First-principles data

the Bethe-Salpeter equation (on r²SCAN's bands) gives Si2H2BrCl in Pm a binding energy of the lowest singlet exciton by the Bethe-Salpeter equation of 0.987 eV, a height of the first bright exciton above the lowest singlet of 0.000 meV, a separation of the lowest singlet from the first that isn't dark of 0.000 meV, a total oscillator strength of the first bright exciton of 2.93 per nm³, a best-polarised oscillator strength of the first bright exciton of 8.8 per nm³ and a height of the lowest singlet exciton above the lowest triplet of 245.8 meV.

r²SCAN+rVV10 gives Cl₂SeZn₂ in C2 (remark: or more) a hole mass in the heaviest direction of 50 mₑ.

DFT-r2SCAN gives CCr₃Ge in Cmcm a largest atomic moment of 1.99 μB, a magnetisation of 0.00 T, a size of the spin polarisation at Fermi level of 0.0 % and a lead of parallel spins over the best other order of -115 meV per magnetic atom.

DFT-r2SCAN predicts that CaScS2 in R-3m has a computed band gap of 0.00 eV.

r²SCAN, from the optical spectrum predicts that rutile iridium(IV) oxide has a plasma energy of the free electrons of 3.92 eV.

DFT-r2SCAN gives NaS₂Ta in P6₃/mmc a static dielectric constant of 11.6.

r²SCAN+rVV10 gives LiAgBr2 in P-4m2 a magnetic moment of 0.00 μB per atom.

DFT-r2SCAN gives WO2Cl2·H2O in Pmn21 a density of 4.06 g/cm³, an energy above competing phases of 13 meV/atom and a cohesive energy of 4.47 eV/atom.

DFT-HSE06 predicts that barium metaniobate in C2/m has a computed least direct gap of 5.38 eV. Experimentally, BaNb2O6 (C2221) has a band gap of 3.77 eV (powder, diffuse reflectance).

r²SCAN, averaged at 300 K gives BIn₃S₃ in P2₁/m a mean hole mass of 1.01 mₑ.

DFT-r2SCAN gives AlOY₃ in Pm-3m a computed band gap of 0.00 eV.

DFT-r2SCAN gives potassium difluorodioxoiodate in P-42₁m a formation energy of -1.54 eV per atom. When KIO2F2 (Pca21) is measured, the formation enthalpy is -876.6 kJ/mol (single crystal, 298 K).

DFT-r2SCAN gives zinc aluminum selenide in Pmm2 a volume of 24.4 Å³ per atom. As measured, ZnAl2Se4 (I-4) has a volume of 23.58 Å³/atom (diffraction).

DFT-HSE06 predicts that stannite-type Cu₂HgSiTe₄ has a volume of 28.2 Å³ per atom.

DFT-HSE06 predicts that AgAsO₅Th₃ in P4/nmm has a computed least direct gap of 0.95 eV.

r²SCAN's bands with HSE06's correction to the gap (with spin-orbit coupling) gives Ca3TeBr4 in P-3m1 (temperature: 300, carriers: holes, doping: 19) a computed band gap with spin-orbit coupling of 3.16 eV.

DFT-r2SCAN gives 2H-silver aluminium oxide a magnetic moment of 0.00 μB per atom.

rev-vdW-DF2 predicts that H₄K₂Mg in I4/mmm has a volume of 15.4 Å³ per atom. As measured, H4K2Mg (I4/mmm) has a volume of 15.82 Å³/atom (diffraction).

DD-r²SCANH predicts that diphosphorus trisulfide in C2 has a computed band gap of 3.05 eV.

phonons alone in r²SCAN, at 300 K predicts that Li₁₅Sb₂Sn in P-3m1 has a mean free path of electrons at 300 K in r2SCAN of 13.0 nm.

DFT-PBEsol predicts that Al₂Cd₂La in I4/mmm has a formation energy of -0.30 eV per atom.

Boltzmann equation in r²SCAN+D4 predicts that BrLuS in Pbcn (temperature: 300) has a mean lattice thermal conductivity at 300 K by the Boltzmann equation in r2SCAN of 3.24 W/(m K), a lattice thermal conductivity in its worst direction at 300 K by the Boltzmann equation in r2SCAN of 0.24 W/(m K), a ratio of the best direction's lattice thermal conductivity to the worst's at 300 K by the Boltzmann equation in r2SCAN of 19.93, a mean width of the phonons, as a share of their frequency, at 300 K by the Boltzmann equation in r2SCAN of 2.5 % and a share of the lattice thermal conductivity that is tunnelling between modes at 300 K by the Boltzmann equation in r2SCAN of 9 %.

DFT-r2SCAN gives ThAu3 in P63/mmc a magnetic moment of 0.00 μB per atom.

the Bethe-Salpeter equation (on r²SCAN's bands) gives disilver chromate in Pnma a binding energy of the lowest singlet exciton by the Bethe-Salpeter equation of 0.485 eV, a height of the first bright exciton above the lowest singlet of 0.000 meV, a separation of the lowest singlet from the first that isn't dark of 0.000 meV, a total oscillator strength of the first bright exciton of 0.14 per nm³, a best-polarised oscillator strength of the first bright exciton of 0.4 per nm³ and a height of the lowest singlet exciton above the lowest triplet of 105.0 meV.

rev-vdW-DF2 gives MgIn2Te4 in I-4 a formation energy of -0.45 eV per atom.

r²SCAN+rVV10 predicts that BiCsHg in P6₃/mmc has a density of 7.18 g/cm³, an energy above competing phases of -33 meV/atom, a cohesive energy of 1.77 eV/atom and a states at Fermi level of 0.07 per eV per atom.

an optimally tuned hybrid (PBE-based, with a spin-orbit correction) predicts that F₄GaHg in P-1 has a computed excess of the least direct gap over the band gap, by the optimally tuned hybrid of 0.39 eV.

DFT-r2SCAN predicts that GePtZn in R-3m has a logarithmic mean energy of the phonons that couple in r2SCAN of 9.1 meV, a London penetration depth without defects in r2SCAN of 40 nm, a coherence length without defects in r2SCAN of 1504 nm and a product of λ and the phonons' mean square energy in r2SCAN of 90 meV².

r²SCAN+rVV10 gives Sn₂Te₃Tl in P-3m1 a density of 7.10 g/cm³, a cohesive energy of 3.10 eV/atom and a states at Fermi level of 0.497 per eV per atom.

DFT-r2SCAN gives titanium(IV) oxide(H) a density of 3.45 g/cm³, an energy above competing phases of 65 meV/atom and a cohesive energy of 6.72 eV/atom. In experiments on it, the density is 3.46 g/cm³ (hollandite TiO2(H)). In experiments on TiO2 (rutile, P42/mnm), the cohesive energy is 6.63 eV per atom.

r²SCAN+rVV10 predicts that disodium ditungstate in Cmce has a formation energy of -2.35 eV per atom. In experiments on Na2W2O7 (Cmce), the formation enthalpy is -574.8 kcal/mol (298 K).

DFT-r2SCAN predicts that AlLaSi in I4₁md has a volume of 23.0 Å³ per atom.